{"compound": "Na₂PtBr₆", "space_group": "R3̄", "method": "DD-r2SCANH", "calculated band gap [eV]": 3.3}
{"compound": "stibnite Sb₂S₃", "system": "+1% axial strain in the [001] direction", "method": "r2SCAN+D3(BJ)", "calculated band gap [eV]": 1.5, "lab value": "unstrained Sb2S3 (orthorhombic stibnite, Pnma): band gap 1.7 eV (single crystal, optical absorption)"}
{"compound": "TiWS2Te2", "space_group": "P-6m2", "system": "-2% uniaxial strain along [11-20]", "method": "HSE06", "calculated band gap [eV]": 0.0}
{"compound": "FrRbLuInI6", "space_group": "F-43m", "method": "HSE06", "calculated band gap [eV]": 3.2}
{"compound": "SiS₂", "space_group": "P4₂/nmc", "method": "M11-L", "calculated band gap [eV]": 2.1}
{"compound": "KGdTe2", "space_group": "R-3m", "system": "-0.8% uniaxial strain along [0001]", "method": "HSE06", "calculated band gap [eV]": 1.8}
{"compound": "BaZrN₂", "space_group": "P4/nmm", "method": "RS-DDH", "calculated band gap [eV]": 2.2, "lab value": "band gap 1.97 eV (polycrystal, optical absorption edge)"}
{"compound": "LaPdAs", "space_group": "F4̄3m", "method": "HSE06", "calculated band gap [eV]": 0.9}
{"compound": "MgRh₂NiC", "space_group": "P4/mmm", "system": "(110)-plane biaxial strain: -2.4%", "method": "HSE06", "calculated band gap [eV]": 0.0}
{"compound": "ZnIr₂Sn₂", "space_group": "P3̄m1", "method": "vdW-DF2", "calculated band gap [eV]": 0.0}
{"compound": "LaCuS₂", "space_group": "R3̄m", "method": "HSE06", "calculated band gap [eV]": 3.4}
{"compound": "TiSTe", "space_group": "P3̄m1", "system": "(0001) plane strained biaxially by -4.5%, remaining dimensions unchanged", "method": "HSE06", "calculated band gap [eV]": 0.0}
{"compound": "NaAlPb₂O₆", "space_group": "R3", "method": "SCAN", "calculated band gap [eV]": 0.9}
{"compound": "rock-salt CaTe", "method": "B3LYP", "calculated band gap [eV]": 2.7, "lab value": "optical gap 4.1 eV"}
{"compound": "GaAl₂N₃", "space_group": "P3̄m1", "method": "r2SCAN", "calculated band gap [eV]": 3.6, "lab value": "GaAl2N3 (alloy, P63mc): band gap 4.87 eV (film, optical transmittance and reflectance)"}
{"compound": "HfSeH2", "space_group": "R3m", "method": "HSE06", "calculated band gap [eV]": 1.1}